r2SCAN+rVV10 predicts that a sheet of SnBr2 [P-3m1] (1 layer) has a calculated lowest direct band-gap energy E_dir of 2.993 eV. When bulk SnBr2 (Pnma) is measured, the band gap is 3.4 eV (powder, 300 K, diffuse reflectance). HSE06 predicts that In_Ga (q = 0) (site 2 of 7) in ordered In0.125Ga0.875As [#6] (32 atoms per supercell) has a calculated largest energy gap near the Fermi level of 1.107 eV and a calculated HOMO-LUMO energy gap ΔEHL of 1.107 eV. PBEsol gives Ba_Na (q = 0) (8-fold site) in Na16Ba6N [#229] (46 atoms per supercell) an electronic DOS in a window of about ±0.4 eV centered on the Fermi energy of 0.826 states/eV per atom. AM05 gives Pt_Ir in CaIrO3 [#182] (substitution level 1/6) (remark: doubtful: it includes the strain energy of another functional's geometry) a substitution energy E_sub of 0.7 eV. PBEsol predicts that Te_Sb (next to 1 Al and 3 Ga) in ordered Ga0.625Al0.375As0.75Sb0.25 [#6] (substitution level 1/4) has a substitution energy E_sub of 0.3 eV. PBEsol gives CaInN [P4/nmm] a K0 of 77 GPa. r2SCAN gives MnAu2Ga [#225] a K0 of 118 GPa. r2SCAN predicts that MnFeGe [#189] has an electronic DOS in a window of about ±0.4 eV centered on the Fermi energy of 0.578 states/eV per atom, a spin polarization around the Fermi energy of -59.72 % and a maximum local spin moment of 3.294 Bohr magnetons. PBEsol gives Ti_Hf (q = 0) in HfTiGe [#129] (24-atom simulation cell, with respect to the elemental phases) a defect formation energy of 0.4 eV. vdW-DF3-opt2 gives Pt_i (q = 0) in SrZr2Pt2 [#139] (25-atom simulation cell, with respect to the elemental phases) (remark: doubtful: it includes the strain energy of another functional's geometry) a defect formation energy of -0.6 eV. r2SCAN gives a neutral Sb-on-In antisite (site 4 of 4) in In2AlAsSb2 [Pm] (24-atom cell) an average nearest-neighbor outward relaxation at the defect site of 0.154 Å and a displacement d_max of the most displaced host atom of 0.425 Å. HSE06 predicts that V_O (q = 0) (site 5 of 5) in ordered Hf0.5Zr0.5O2 [#109] (48 atoms per supercell) has a displacement d_max of the most displaced host atom of 0.141 Å. HSE06 predicts that LaYAgZn(110) surface [#216] (15.5 Å slab) has a work function φ of 3.2 eV. HSE06 gives Ba3Pd2Ge4(110) surface [#12] (11.9 Å slab) an electronic DOS in a window of about ±0.2 eV centered on the Fermi energy of 0.497 states/eV per atom. PBEsol gives the (010) surface of MgZn3S4 [Cm] (3.8 Å film) an EA of 3.2 eV. LDA predicts that the (110) surface of OsSbTe [P21/c] (8.9 Å film) has a work function φ of 4.9 eV. r2SCAN+SOC predicts that ScRhAs [#189] has an electronic DOS in a window of about ±0.2 eV centered on the Fermi energy of 0.700 states/eV per atom. r2SCAN predicts that YbPdTl [#157] has a c of 3.868 Å. HSE06 gives MnCo4 [#87] a net magnetic moment μ of 2.3 μB/atom. HSEsol gives Au6InBi5 [#155] a calculated bandgap energy of 0.0 eV. HSE06 gives a (100)-oriented film of CaFe2SiP (≈8 Å thick, Ca → Ba substitution at the outermost Ca sites) a net magnetic moment μ of 1.0 μB/atom. TASK gives YAgSe2(001) surface [#113] (12.8 Å slab) a calculated bandgap energy of 2.6 eV. PBE0 predicts that GeSb2Te4 [#160] has a calculated largest energy gap near the Fermi level of 0.938 eV and a calculated HOMO-LUMO energy gap ΔEHL of 0.938 eV. HSE06 gives Li_i (q = 0) in LiBa3Ru2O9 [#164] (30 atoms per supercell) an electronic DOS in a window of about ±0.4 eV centered on the Fermi energy of 0.325 states/eV per atom. PBEsol gives V_P (q = 0) (site 1 of 2) in ordered In0.5Ga0.5P0.5As0.5 [#3] (24 atoms per supercell) (remark: doubtful) a net spin magnetic moment per cell of 0.333 Bohr magnetons and a maximum local spin moment of 0.045 Bohr magnetons. r2SCAN+D3(BJ) gives Nb2Pt3S6Se4 [P3m1] an electronic DOS in a window of about ±0.4 eV centered on the Fermi energy of 0.284 states/eV per atom. r2SCAN+SOC gives LaPb(001) surface [#141] (11.0 Å slab) (remark: doubtful: it includes the strain energy of another functional's geometry) a surface formation energy of 0.5 J/m². BEEF-vdW gives SrY4Se5(110) surface [#12] (7.7 Å slab) an electronic DOS in a window of about ±0.2 eV centered on the Fermi energy of 0.624 states/eV per atom. TM predicts that Hf5N4(10-11) surface [#166] (5.5 Å slab) (remark: doubtful: the cells may differ in a second way, such as a distortion that only some of them made, so their differences needn't come from the stated change) has an electronic DOS in a window of about ±0.2 eV centered on the Fermi energy of 0.580 states/eV per atom. HSE06 gives FePSe [P21/c] a conduction-band effective mass of 2.48 m₀. PBEsol gives ordered In0.25Al0.75P0.5Sb0.5 [#8] (remark: doubtful: the gap is so narrow that the bands may be inverted) a conduction-band effective mass of 0.10 m₀. r2SCAN gives ZnInAsSe(11-20) surface [#160] (16.7 Å slab) a surface formation energy of 0.5 J/m².